First-principles data

Pb2YNbO6 (C2/m), +2.4% biaxial strain in the (001) plane | r2SCAN | calculated minimum direct band gap: 2.609 eV
C4H5F3O3 (P-1, No. 2), at 6 GPa | HSE06+D3 | calculated minimum direct band gap: 6.764 eV
MgZn2O3 (P-3m1, No. 164), under biaxial strain of +1.6% in the (0001) plane, other dimensions fixed | DD-r²SCANH | calculated minimum direct band gap: 4.005 eV; vs measured: MgZn2O3 (alloy, P63mc): band gap 3.99 eV (film, optical transmission)
strontium hexafluoroplumbate(IV) (R-3, No. 148), using the BaPbF6 cell parameters | DSH | calculated minimum direct band gap: 8.207 eV
C28H24N2O4Se4 (P-1) | DD-r²SCANH | calculated minimum direct band gap: 2.642 eV
PbHfN2O8 (P-3) | rMGGAC | calculated minimum direct band gap: 4.514 eV
K3AlF6 (Fm-3m), +2% biaxial strain in the (001) plane | HSEsol | calculated minimum direct band gap: 8.248 eV
In3AlP3As (Amm2, No. 38) | HSE06 | calculated minimum direct band gap: 1.477 eV
NaAgO2 (Pmmm) | HSE12 | calculated minimum direct band gap: 2.916 eV | hole effective mass (harmonic mean over directions): 1.770 mₑ
C3S8 (P-1, No. 2), at 2 GPa | optB88-vdW | calculated minimum direct band gap: 1.474 eV
orthorhombic perovskite barium titanium oxide | HSE06 | calculated minimum direct band gap: 4.376 eV; vs measured: BaTiO3 (tetragonal, P4mm): smallest direct gap 3.05 eV (single crystal, 298 K, from k^2 extrapolation, optical absorption edge)
Ga6InP6Sb (R3m, No. 160) | HSE06 | calculated minimum direct band gap: 0.568 eV
ordered RuGe0.5Si0.5 (P21, No. 4), +1.2% biaxial strain parallel to (010) | HSE06@PBE (remark: doubtful) | calculated minimum direct band gap: 0.327 eV; vs measured: unstrained RuGe0.5Si0.5 (alloy, P213): band gap 0.2 eV (electrical transport)
La3CuZrS7 (P63), +2.4% biaxial strain in the (10-10) plane | HSE06 | calculated minimum direct band gap: 2.825 eV | hole effective mass (harmonic mean over directions): 1.244 mₑ | total energy per atom referenced to zero strain: 5.054 meV per atom | average in-plane stress (σ_xx + σ_yy)/2 (tensile > 0): 1.324 GPa
NaMg2AlSeS3 (Cm, No. 8), +1% biaxial strain parallel to (010) | HSE06 | calculated minimum direct band gap: 4.171 eV | total energy per atom referenced to zero strain: 0.823 meV per atom | average in-plane stress (σ_xx + σ_yy)/2 (tensile > 0): 0.609 GPa
GaAlSTeSe (P1, No. 1), under biaxial strain of -1.5% in the (100) plane, other dimensions fixed | r2SCAN | calculated minimum direct band gap: 2.375 eV
HgIn2Se4 (I-4) | HSE06@PBE | calculated minimum direct band gap: 1.297 eV; vs measured: band gap 1.58 eV (experimental column of Table 2)
scandium orthoniobate (Cmmm, No. 65), [100] axis strained uniaxially by -1.6% | r2SCAN | calculated minimum direct band gap: 2.526 eV; vs measured: unstrained ScNbO4 (monoclinic wolframite-type, P2/c): band gap 4.8 eV (powder, UV-vis diffuse reflectance)
scheelite-type calcium molybdenum oxide (I41/a, No. 88) | ωB97X | calculated minimum direct band gap: 10.21 eV; vs measured: band gap 3.79 eV (tetragonal scheelite, powder, UV-vis diffuse reflectance)
GeSnO3 (R3m, No. 160) | HSE06 | calculated minimum direct band gap: 3.744 eV | G_VRH: 54.43 GPa | Hill Young's modulus E_H: 142.2 GPa | single-crystal elastic constant C11: 245.8 GPa | single-crystal elastic constant C12: 130.4 GPa | single-crystal elastic constant C13: 65.93 GPa
double perovskite Sr2AlTaO6 (Fm-3m) | mBJ | calculated minimum direct band gap: 4.869 eV
GeIBr2 (C2/m, No. 12) | CAM-B3LYP | calculated minimum direct band gap: 6.100 eV
CaRhO6Br (P312), on the lattice of SrRhO6Br | EV93 | calculated minimum direct band gap: 0.808 eV
Ag2HgSnSTe3 (Cm, No. 8) | GW (G0W0 from r²SCAN) (remark: doubtful) | calculated minimum direct band gap: 0.256 eV
KBaP (F-43m, No. 216) | CAM-B3LYP | calculated minimum direct band gap: 4.650 eV | G_VRH: 13.87 GPa | Hill Young's modulus E_H: 35.47 GPa | single-crystal elastic constant C11: 52.64 GPa | single-crystal elastic constant C12: 13.81 GPa | single-crystal elastic constant C44: 11.04 GPa
BeCd5Te6 (P3m1), +2.4% biaxial strain in the (11-20) plane, other dimensions held | HSE06 | calculated minimum direct band gap: 1.425 eV
carbon dioxide (Pbcn, No. 60), at 6 GPa | r²SCAN+D3(BJ)-ATM | calculated minimum direct band gap: 7.576 eV
Sn4SiCGe4 (P1), at 3 GPa | HSE06 | calculated minimum direct band gap: 0.745 eV
Li4Ba2SrCaP4 (C2/m), +1.5% uniaxial strain along [100], other dimensions held | HSE06 | calculated minimum direct band gap: 1.682 eV | total energy per atom referenced to zero strain: 1.065 meV per atom | σ_uniaxial (tensile > 0): 1.104 GPa
Y2CuAgSe4 (Pm), -2.4% biaxial strain in the (001) plane | HSE06 | calculated minimum direct band gap: 2.342 eV
chalcopyrite CdGeAs2 (I-42d), -1.2% biaxial strain in the (100) plane | B3LYP (remark: doubtful: the gap is so narrow that the bands may be crossed or inverted) | calculated minimum direct band gap: 0.131 eV; vs measured: unstrained CdGeAs2 (I-42d): band gap 0.53 eV (0 K)
ordered Rb1.5Na0.5S (P-4m2, No. 115) | HSE06 | calculated minimum direct band gap: 2.938 eV